DFT results

Ta8Hg in I4/mmm; HSE06; mean atomic volume: 18 Å³ per atom
Co3Ga2B2 in Cmmm; PET-OMat-S (machine-learned potential); mean atomic volume: 10 Å³ per atom
ScHfMo4 in F-43m, at 2.5 gigapascals; TM; mean atomic volume: 18 Å³ per atom
wurtz-stannite MgCu2SiS4; TM (remark: doubtful: the cell may not be fully relaxed); mean atomic volume: 18 Å³ per atom; vs experimental value: volume 18.83 Å³/atom (293 K, diffraction)
Ru in R-3m; GFN1-xTB (tight binding); mean atomic volume: 14 Å³ per atom; vs experimental value: Ru (P63/mmc): volume 13.55 Å³/atom (diffraction)
TeSe2 in C2; HSE06+D3; mean atomic volume: 31 Å³ per atom
SrCa2Zn2P4 in C2/m; HSE06; mean atomic volume: 21 Å³ per atom
ReB3 in R-3m; LAK; mean atomic volume: 9 Å³ per atom
BePbN2 in I-42d; LDA; mean atomic volume: 12 Å³ per atom
Pt2B in P4/mmm; SevenNet-l3i5 (machine-learned potential); mean atomic volume: 13 Å³ per atom
Ba3Mg3SbAs2H3 in R3; WC; mean atomic volume: 23 Å³ per atom
CaPtAl in P4/nmm; r²SCAN; mean atomic volume: 21 Å³ per atom; vs experimental value: CaPtAl (Pnma): volume 19.82 Å³/atom (293 K, diffraction)
tetragonal CsN3; PBEsol; mean atomic volume: 21 Å³ per atom
ZrN in P-62m; HSE06; mean atomic volume: 13 Å³ per atom; vs experimental value: ZrN (Fm-3m): volume 11.99 Å³/atom (diffraction)
Cd5STe4 in R3m, +1.6% uniaxial strain along [1-100]; Stillinger-Weber (force field); mean atomic volume: 32 Å³ per atom
In3Ga2As4Sb in R3m; PBEsol; mean atomic volume: 27 Å³ per atom
La6InAgZn4 in I4/mmm; MACE-MPA-0 (machine-learned potential); mean atomic volume: 28 Å³ per atom
PdAu in Cm; PET-MAD-S 1.6 (machine-learned potential); mean atomic volume: 16 Å³ per atom
Hf3Zn2In in P4/mmm, ε_[001] = +0.5%, uniaxial; HSE06; mean atomic volume: 19 Å³ per atom
Sc4N2O3 in C2/m; PBEsol; mean atomic volume: 12 Å³ per atom
PH2F3 in Cmcm, at 0.5 gigapascals; PBEsol+D3; mean atomic volume: 10 Å³ per atom
CdY2Ag in P4/mmm; r²SCAN; mean atomic volume: 25 Å³ per atom
Ga3Al2P3Sb2 in Imm2; LDA; mean atomic volume: 23 Å³ per atom
LaYAl2 in P4/mmm; rMS-RPBEl; mean atomic volume: 25 Å³ per atom
davemaoite (CaSiO3) in Pm-3m; LDA; mean atomic volume: 9 Å³ per atom; vs experimental value: CaSiO3 (P-1): volume 13.36 Å³/atom (diffraction)
TiAu3 in I4/mmm; EAM (force field) (remark: doubtful: it relaxed to a cell whose proportions differ from the given one's by over 8%); mean atomic volume: 18 Å³ per atom
CdPbSSe in R3m; LDA; mean atomic volume: 30 Å³ per atom
LaYPt2 in Amm2; LDA; mean atomic volume: 22 Å³ per atom
AuCu3Zn4 in P4/mmm; r2SCAN+SOC; mean atomic volume: 13 Å³ per atom
MgCdZn4Se4STe in P1; PBEsol; mean atomic volume: 24 Å³ per atom
BaInCu2 in R3m; r2SCAN+D3(BJ); mean atomic volume: 25 Å³ per atom
KTlSn2Br6 in R3; SOGGA; mean atomic volume: 36 Å³ per atom